PBE predicts that ordered Mg0.5Zn0.5O in P-4m2, #115 ([100], [001] shear strain component = +3.6%) has a calculated smallest direct gap of 2.120 eV. As measured, Mg0.5Zn0.5O (alloy, P63mc) has a band gap of 4.5 eV (film).
HSE06@PBE gives a 2D sheet of HfSeO (biaxial strain ε∥ = +1%) a calculated band-gap energy of 2.10 eV.
PET-OMat-S (machine-learned potential) gives ScCu3In2O6 in C2/m, #12 (+1.6% equibiaxial strain in (001), other strain components zero) a strain energy Es of 5.070 meV/atom and an average of the two in-plane principal stresses (tension taken as positive) of 3.535 GPa.
PBEsol predicts that InAlN2 in P-4m2 has a ρ_calc of 5.520 g/cm3, a mean distance to the closest neighbouring atom of 1.975 Å, an a-axis length of 3.296 Å, a cell parameter along the c axis of 4.703 Å and a mean distance between the nitrogen site and the 4 closest atoms of 2.030 Å.
r²SCAN+rVV10 predicts that GaBNAs in P-6m2 has a calculated band-gap energy of 0.25 eV.
r2SCAN gives Pb2ZrTiO6 in Pmm2 (+1.5% biaxial strain in the (010) plane) a strain energy Es of 2.983 meV/atom and an average of the two in-plane principal stresses (tension taken as positive) of 2.632 GPa.
PBE gives Ga3P2As in C222, #21 a ρ_calc of 4.402 g/cm3, a mean distance to the closest neighbouring atom of 2.404 Å, an a-axis length of 5.583 Å, a b of 16.75 Å and a cell parameter along the c axis of 5.585 Å.
PET-OMAD-S (machine-learned potential) predicts that TlSe-type TlInS2 in I4/mcm, #140 has an average volume per atom of 24.8 Å³ per atom. As measured, TlInS2 (P63/mmc) has a volume of 23.43 Å³/atom (diffraction).